Simulation summary

GGA-PBEsol gives a neutral missing Fe atom in L12 Pt3Fe (32-atom cell, Fe-rich growth conditions) a formation energy of 1.0 eV. GGA-PBEsol predicts that a MgZn2S3(11-20) slab [R3m] (film thickness 5.8 Å) has an electron affinity of 3.3 eV. GGA-PBE predicts that a substitutional In impurity at the Ge site (site 2 of 2) in GeSi7 [Pm] (1-in-4 replacement) (remark: doubtful: it includes the strain energy of another functional's geometry) has a substitution energy of 1.2 eV. GGA-PBEsol predicts that a nanosheet of In5GaTeSe5 (remark: doubtful) has an electron affinity of 4.2 eV. PBE+D4 gives neutral antisite Se on the Ga sublattice (site 4 of 4) in Ga4Te3Se [P3m1] ((0001)-oriented, in-plane biaxial strain of +2.25%, supercell size 32 atoms) a net spin moment of the cell of 0.924 μB and a largest spin moment on one atom of 0.510 μB. In experiments on the (110) surface of Nb (Im-3m), the work function is 4.63 eV ((110) face). GGA-PBE predicts that a (110)-oriented surface of Nb (columbium) (film thickness 14.0 Å) has a work function of 4.5 eV. LDA predicts that In4As3Sb [Cm] has a calculated gap between filled and empty levels of 0.000 eV. Experimentally, undoped ZrO2 (phase not stated) has a band gap of 5.68 eV. r²SCAN predicts that a substitutional N impurity at the O site in rutile-type zirconium oxide (1-in-16 replacement) has a calculated widest gap near the Fermi level of 2.220 eV and a calculated gap between filled and empty levels of 1.452 eV. MS2 predicts that BaSn [Cmcm] has a density of states within about 0.2 eV of the Fermi level of 0.367 states/eV per atom and a mean Fermi velocity of 3.479 10⁵ m/s. SevenNet-l3i5 (machine-learned potential) gives Mg4ZnCdO6 [Cm] a transverse speed of sound in a polycrystal of 3.161 km/s and an elastic Debye temperature of 449.7 K. GGA-PBEsol gives an In2AsSb(11-20) slab [P3m1] (film thickness 4.4 Å) an electron affinity of 3.6 eV. HSE06@PBE gives a ferroelectric lithium metaniobate(11-20) slab (film thickness 10.3 Å) an ionization potential of 8.2 eV. revPBE gives CsCl-type MgRh [Pm-3m] a mean Fermi velocity of 6.021 10⁵ m/s. GGA-PBEsol predicts that a (10-10)-oriented surface of HfN (hafnium(III) nitride) [P63/mmc] (film thickness 13.6 Å) has a density of states within about 0.2 eV of the Fermi level of 0.338 states/eV per atom. HSE06@PBE predicts that a nanosheet of Sn5ZnO6 [Pm] (2 monolayers) (remark: doubtful) has an electron affinity of 2.9 eV. HSE06@PBE predicts that a substitutional Sr impurity at the Ba site (site 2 of 2) in Ba3Zr2HfO9 [P-3m1] (1-in-6 replacement) (remark: doubtful) has a calculated widest gap near the Fermi level of 5.102 eV. LDA gives a nanosheet of PdPtSe2S2 [P-1] (1-layer) an electron affinity of 4.4 eV. GGA-PBEsol predicts that V substituting for Nb in TaNb2CN2 [P-6m2] (1 in 8) has a lattice constant a of 2.947 Å, a lattice constant c of 8.516 Å, a mean distance from the doped site to its 6 nearest neighbours of 2.192 Å and a change in volume per atom of -1.517 %. GGA-PBEsol gives a neutral Ni-on-Si antisite (next to 2 Co, 2 Ni, 4 Si and 2 Ti) in Ti2CoNi3Si6 [Amm2] (24-atom cell, from the pure elements) a formation energy of 1.3 eV. PBE+D3(BJ) gives a sheet of In2SeS [R3m] (2 layers) a mean distance to the nearest neighbour of 2.599 Å, a height between the outermost atoms of 13.48 Å and a mean spacing of the layers of 8.204 Å. PET-OMat-S (machine-learned potential) predicts that neutral interstitial N in w-boron nitride (36-atom cell, N-rich growth conditions) has a formation energy of 8.4 eV. SCAN gives a Co2HfSi2(100) slab [I4/mmm] (film thickness 5.5 Å) (remark: doubtful: it includes the strain energy of another functional's geometry) a surface energy of 2.9 J/m2. LDA predicts that FeOCl (iron(III) oxychloride) [P2/c] has a largest spin moment on one atom of 3.777 μB. HSE06@PBE gives MgBe5B4O12 [P2/m] a calculated band gap of 7.3 eV.